DFT results

When RbBaHgSb in F-43m, cubic is calculated with HSE06 hybrid DFT, the calculated smallest direct gap is 1.609 eV.
When ZrSi3C4 in P-4m2, tetragonal is calculated with GLLB-SC, the calculated smallest direct gap is 1.729 eV.
We ran GGA-PBEsol on Rb2PbCd2Se4 in C2/m (+1% uniaxial strain along [010]) and found that its calculated smallest direct gap is 1.785 eV.
We ran HSE06+D3 on S in P3221, trigonal (sheared by +3.6% between the [1-100] and [11-20] axes) and found that its calculated smallest direct gap is 3.637 eV, its energy relative to the unstrained cell is 0.419 meV/atom and its shear stress is 0.124 GPa.
We ran HSE06 hybrid DFT on HfRuIrAl in F-43m, cubic (under uniaxial strain of +2% in the [111] direction, other dimensions fixed) and found that its calculated smallest direct gap is 0.553 eV, its energy relative to the unstrained cell is 7.375 meV/atom and its uniaxial stress, positive in tension is 7.927 GPa.
We ran DD-PBE0 on Cs2PdH6 in Fm-3m, cubic (under 3 GPa) and found that its calculated smallest direct gap is 5.535 eV.
When RbHS in Cmcm, orthorhombic (under 3 GPa) is calculated with HSE06 hybrid DFT, the calculated smallest direct gap is 4.414 eV.
When K2TeS2 in Cmc21, orthorhombic is calculated with HSE06 hybrid DFT, the calculated smallest direct gap is 1.923 eV.
When BaGaBO3F2 in P63/m is calculated with HSE06 hybrid DFT, the calculated smallest direct gap is 7.594 eV.
We ran HSE06 hybrid DFT on Li2SnN2 in P-3m1, trigonal and found that its calculated smallest direct gap is 3.453 eV.
We ran HSE06 hybrid DFT on Sc2Ti2O7 in C2/m, monoclinic and found that its calculated smallest direct gap is 5.571 eV.
We ran DFT-LDA on Cs4TlCl5 in I4, tetragonal (-1.2% [100] uniaxial strain) and found that its calculated smallest direct gap is 4.069 eV.
We ran DFT-LDA on LiYPdSi in F-43m, cubic and found that its calculated smallest direct gap is 1.093 eV.
We ran rev-vdW-DF2 on Rb2KTlI4 in P2/m (+1.2% uniaxial strain along [100]) and found that its calculated smallest direct gap is 3.401 eV.
When LaAgOS in Cmme, orthorhombic (fixed LaAuOS cell) is calculated with HSE06 hybrid DFT, the calculated smallest direct gap is 2.703 eV.
We ran DFT-LDA on CsKAsH in P3m1, trigonal (remark: doubtful: it relaxed to a cell whose proportions differ from the given one's by over 8%) and found that its calculated smallest direct gap is 1.295 eV.
When HfZrTiS6 in Cm, monoclinic (under uniaxial strain of +2.4% in the [010] direction, other dimensions fixed) is calculated with DD-RSH-CAM, the calculated smallest direct gap is 1.609 eV.
We ran HSE06 hybrid DFT on In2ZrF6 in P-3m1, trigonal and found that its calculated smallest direct gap is 4.514 eV.
When SrHfO3 in Cmcm (+3% biaxial strain in the (010) plane) is calculated with optPBE-vdW, the calculated smallest direct gap is 3.725 eV. Measurements on SrHfO3 (Pnma) find a band gap of 6.1 eV (film, spectroscopic ellipsometry).
When InGaSSe in P3m1, trigonal (+0.75% isotropic strain within the (0001) plane) is calculated with CAM-B3LYP, the calculated smallest direct gap is 3.679 eV.
We ran GGA-PBEsol on Na3F2Cl in P-3m1, trigonal and found that its calculated smallest direct gap is 3.798 eV.
We ran GGA-PBEsol on Cs2GeSeTe in P21/m, monoclinic and found that its calculated smallest direct gap is 1.119 eV.
We ran vdW-DF3-opt1 on SrMgS2O8 in R-3, rhombohedral (+1.5% isotropic strain within the (0001) plane) and found that its calculated smallest direct gap is 6.183 eV.
We ran HSE06 hybrid DFT on CaRhO6Br in P312 and found that its calculated smallest direct gap is 2.171 eV.
When SnPb4SeTe4 in C2/m, monoclinic (+1% [001] uniaxial strain) is calculated with HSE06 hybrid DFT, the calculated smallest direct gap is 0.820 eV, the energy relative to the unstrained cell is 0.434 meV/atom and the uniaxial stress, positive in tension is 0.433 GPa.
We ran DD-RSH-CAM on BaCaTe2 in P63/mmc, hexagonal and found that its calculated smallest direct gap is 3.164 eV.
When AuIrS2 in R-3m, rhombohedral is calculated with mBJ, the calculated smallest direct gap is 1.999 eV.
When CaSnO2S in P4mm, tetragonal is calculated with DD-PBE0, the calculated smallest direct gap is 2.046 eV.
When 2H-WSe2 in P63/mmc is calculated with HISS, the calculated smallest direct gap is 2.000 eV. When it is measured, the smallest direct gap is 1.69 eV (as the energy of the A exciton, extrapolated to 0 K, by reflectance contrast spectroscopy, on a flake 20 nm thick).
We ran EV93 on chalcopyrite MgSiAs2 and found that its calculated smallest direct gap is 1.622 eV. As measured, it has an optical gap of 1.83 eV (at an unstated temperature).
We ran HSE06 hybrid DFT on CuBiO2 in C2/m, monoclinic and found that its calculated smallest direct gap is 2.778 eV.
When MgCd4Te5 in R3m, rhombohedral (+2.25% [1-100] uniaxial strain) is calculated with HSEsol+SOC, the calculated smallest direct gap is 1.247 eV.